Simulation summary

Formula  Symmetry  System  Method  Remark  Result  experiment
Ge1 N8 Si2 Sn3  R3m  C_{N} defect (next to 2 Si and 2 Sn), 1 out of 16  r2SCAN  -  unit-cell parameter a 6.003 Å; lattice parameter c 14.80 Å; average distance from the dopant site to its 4 nearest neighbors 2.080 Å; relative change in volume per atom 0.912 %  -
Ag1 Al3 Cu4  Pmma  -  BEEF-vdW  -  D(E) averaged from about 0.4 eV below to about 0.4 eV above E_F 0.237 states/eV per atom  -
Ag2 Sr1 Te2  P-3m1  (11-20) face, 13.9 Å thick layer  r2SCAN+rVV10  -  conduction band minimum below the vacuum level 3.0 eV  -
Ca1 Co2 Si2  I4/mmm  -  PBEsol  -  unit-cell parameter a 3.845 Å; lattice parameter c 9.812 Å; density 4.902 g cm⁻³; average nearest-neighbor distance 2.398 Å; smallest interatomic separation 2.245 Å  a = 3.916, c = 9.918 Å (X-ray diffraction)
Al1 O8 Sc1 V2  I-4m2  -  PBEsol  -  E_form -2.6 eV per atom  -
Al1 O6 Sc1 Zn3  R3m  -  HSE06  -  calculated largest E_g near the Fermi energy 3.886 eV; calculated HOMO-LUMO gap 3.886 eV  -
Al1 Fe2 Ga1 Rh2 Ti2  P-4m2  Nb_{Ti} defect (site 2 of 2), 1 out of 8  vdW-DF3-opt1  -  calculated HOMO-LUMO gap 0.000 eV  -
ZnSe (zinc monoselenide)  P4₂/mnm  (110) face, 12.1 Å thick layer  LDA  doubtful: the cell's symmetry or starting geometry may have kept it from a lower structure  work function 4.6 eV  ZnSe (F-43m): work function 4.84 eV
Al2 Co1 S4  I4₁/amd  P_{S} defect, 1 out of 16  OFR2  not the ground state; doubtful: the moment doesn't fit the electron count, so bands are partly filled on this k-mesh  M_tot per cell 11.22 μB; maximum atom-resolved spin moment 2.330 μB  -
Co4 Ni4 Pd3 Pt2  Cm  -  EAM (force field)  -  polycrystalline shear wave velocity 2.104 km s⁻¹; Debye characteristic temperature from elastic data 304.1 K  -
Mo5Pt4  I4/mmm  (110) surface, 17.7 Å film  PBEsol  -  D(E) averaged from about 0.2 eV below to about 0.2 eV above E_F 0.920 states/eV per atom  -
Cd4HgSTe4  R3m  (11-20) surface, 9.0 Å film  EV93  -  calculated E_g^dir 1.494 eV  -
Bi₂O₂Se (bismuth oxyselenide)  I4/mmm  Ga_{Bi} defect, 25% Ga doping  r2SCANh  -  calculated largest E_g near the Fermi energy 1.507 eV; calculated HOMO-LUMO gap 1.507 eV  -
Pt3 S5 Te1  Cm  nanosheet, 1L nanosheet  HSE06+D3(BJ)  -  calculated E_g^dir 1.942 eV  -
Fe2Si  P-3m1  (11-20) surface, 3.9 Å film  HSE06  -  net spin moment 1.9 μB/atom  -
Ba2 Bi1  I4/mmm  (100) face, 10.4 Å thick layer  WC  -  work function 0.7 eV  -
α-TeO2  P41212  Ru substituting for Te, 1 in 8  PBEsol  -  calculated HOMO-LUMO gap 0.115 eV  -
MoNi2Si2  P4/mbm  -  PBEsol  -  E_form -0.5 eV per atom  -
Co3 Si5 V1  I-4m2  -  r2SCAN  -  unit-cell parameter a 3.762 Å; lattice parameter c 16.22 Å  -
ordered Mg₀.₆₂₅Zn₀.₃₇₅O  F222  Fᵢ (q = 0) defect, simulation box of 32 atoms  r2SCAN  -  M_tot per cell 1 μB; maximum atom-resolved spin moment 0.676 μB  -
Al3 C2 N1 Ti6  P6₃22  -  LDA  -  D(E) averaged from about 0.4 eV below to about 0.4 eV above E_F 0.418 states/eV per atom  -
SrPd2Ga  P63/mmc  neutral Sr vacancy, 32-atom cell  r2SCAN+SOC  -  D(E) averaged from about 0.4 eV below to about 0.4 eV above E_F 0.419 states/eV per atom  -
Mg3Pt4Cd  Fmmm  -  r2SCAN  -  unit-cell parameter a 5.913 Å; cell parameter along the b axis 5.909 Å; lattice parameter c 14.54 Å; density 12.62 g cm⁻³; average nearest-neighbor distance 2.747 Å; mean Cd–neighbor distance (12 nearest neighbors) 2.862 Å  -
B1 zirconium(IV) carbide  -  Rh_{Zr} defect, 1 out of 16  optB88-vdW  doubtful: it includes the strain energy of another functional's geometry  substitution energy E_sub 4.4 eV  -
rock-salt strontium monosulfide  Fm-3m  (110) face, 4.2 Å thick layer  HSE06  -  average nearest-neighbor distance 2.799 Å; slab thickness d between the centres of the outermost atoms 2.003 Å; smallest interatomic separation 2.799 Å  -
InPO₄ (indium orthophosphate)  I-4  V_{P} (q = 0) defect, simulation box of 30 atoms  HSE06  doubtful  calculated largest E_g near the Fermi energy 2.165 eV  undoped InPO4 (orthorhombic, Cmcm): band gap 4.5 eV
Hf4 Mo1 Pd3  P4/mmm  (110) face, 11.5 Å thick layer  vdW-DF-cx  -  D(E) averaged from about 0.2 eV below to about 0.2 eV above E_F 0.997 states/eV per atom  -
Ge2 Mg2 Se3 Te1  Cm  -  HSE06  -  median optical transition energy E_med 3.658 eV  -
C4 Hf2 Mo3 N4 Ta2 Zr1  C2/m  -  PET-MAD-S 1.6 (machine-learned potential)  -  mean atomic volume 11 Å^3/atom  -
CuZnAs  F-43m  -  LDA  -  D(E) averaged from about 0.4 eV below to about 0.4 eV above E_F 0.251 states/eV per atom  -
Ag1 F6 Ti1  P-1  -  HSE06  -  calculated HOMO-LUMO gap 2.539 eV; maximum atom-resolved spin moment 0.702 μB  -
Co1 Mn1 Ni3 Pd3  P4mm  Li_{Ni} defect (next to 2 Co, 2 Mn, 6 Ni and 2 Pd), 1 out of 12  r2SCAN+rVV10  -  D(E) averaged from about 0.4 eV below to about 0.4 eV above E_F 0.699 states/eV per atom; spin polarization near the Fermi level -54.14 %; M_tot per cell 34.85 μB; maximum atom-resolved spin moment 3.879 μB  -